DFT results

Formula & Symmetry & Case & experiment & Method & Result \\
\hline
monoclinic Sr3Eu3Mg2Si4O16 & P2/c, monoclinic & - & - & r²SCAN & calculated band gap Eg 1.0 eV \\
trigonal ordered Rb0.5Na0.5SnSb & P3m1, trigonal & temperature: 300 & - & r²SCAN+rVV10 & κL along c at room temperature (r2SCAN-BTE) 0.75 W/mK \\
LaNb7O19 & P321 & - & volume = 12.58 Å³/atom (diffraction) & HSE & atomic volume 12 Å³/atom \\
pyrite-type OsTe2 & - & temperature: 600, bands: hse06, doping: 21 & - & Boltzmann transport with scattering in proportion to the density of states (r²SCAN's bands fitted to HSE06's, without spin-orbit coupling) & thermopower at 600 K for hole doping of 10²¹ cm⁻³ in the DOS scattering model 139 μV/K \\
cubic Mg2Al3O6 & I-43m, cubic & - & - & HSE & atomic volume 14 Å³/atom \\
monoclinic Cu3Cd2SbO6 & C2/m, monoclinic & temperature: 300, grain: 50 & - & Boltzmann equation in PET-MAD, on a structure that the potential relaxed and DFT didn't & wave-like tunneling fraction of κL at room temperature from the Boltzmann transport equation with a machine learning potential 5.00 %; 4-phonon scattering normalised by total scattering for heat-transporting modes at room temperature (phonon Boltzmann equation, MLFF) 15.0 %; phonon mean free path at which the normalized cumulative κL reaches 0.5 (BTE with an MLFF, T = 300 K) 30.8 nm; 300 K lattice thermal conductivity (LTC) along a from the Peierls–Boltzmann equation using a machine-learned potential 4.51 W/mK; lattice thermal conductivity along the b axis at room temperature from the Boltzmann transport equation with a machine-learning potential 2.82 W/mK; lattice thermal conductivity along the c axis at room temperature (BTE, MLIP) 7.25 W/mK \\
C14 Laves phase ZrRu2 & - & - & - & r²SCAN & current spin polarisation (positive for majority spin) 0.00 %; lowest Drude plasma frequency in any crystal direction 2.61 eV; largest principal plasma frequency 3.38 eV; ρ × λ 14.9 10⁻¹⁶ Ω m²; resistivity × electron MFP, best axis 11.9 10⁻¹⁶ Ω m²; ρλ along the worst axis 17.1 10⁻¹⁶ Ω m² \\
RuAsP & Pmn21 & temperature: 300, mass of: As, mass: 31.0 & - & Boltzmann equation in r²SCAN, with As's mass set to 31 & directionally averaged κL at room temperature from the r2SCAN phonon BTE with one element's mass altered 35.50 W/mK; maximum directional κL at room temperature from the r2SCAN phonon Boltzmann transport equation with one element's mass modified 37.84 W/mK; r2SCAN BTE phonon thermal conductivity κph in the direction of poorest heat conduction at room temperature, with one element assigned a different mass 32.59 W/mK; r2SCAN-BTE phonon thermal conductivity anisotropy factor (highest/lowest direction) at room temperature after changing the atomic mass of one element 1.16; mean phonon thermal conductivity of the isotopically pure crystal at room temperature from the Boltzmann transport equation in r2SCAN, with the mass of one element altered 38.05 W/mK; average phonon linewidth-to-frequency ratio at room temperature from the r2SCAN Boltzmann transport equation with the mass of one element modified 0.40 % \\
orthorhombic IrP2 & Fdd2, orthorhombic & wavelength: 630, thickness: 600, diameter: 10, bias: 0.5, gap: HSE06, bands: semilocal & - & HSE06, with r²SCAN's spin-orbit correction & calculated energy gap of the photodiode's absorbing layer 1.13 eV \\
cubic ordered Hf0.25Zr0.75MnFe4 & P-43m, cubic & - & - & r²SCAN & atomic volume 14 Å³/atom \\
rhombohedral CuZnVO4 & R3, rhombohedral & - & - & r²SCAN+U & calculated band gap Eg 1.4 eV \\
monoclinic Ba3LaO4 & C2/m, monoclinic & - & - & phonons alone in r²SCAN, at 300 K & r2SCAN electron mean free path at room temperature, including any spin-orbit correction 7.9 nm; ρph(300 K) from r2SCAN with any SOC correction 33.18 uOhm cm \\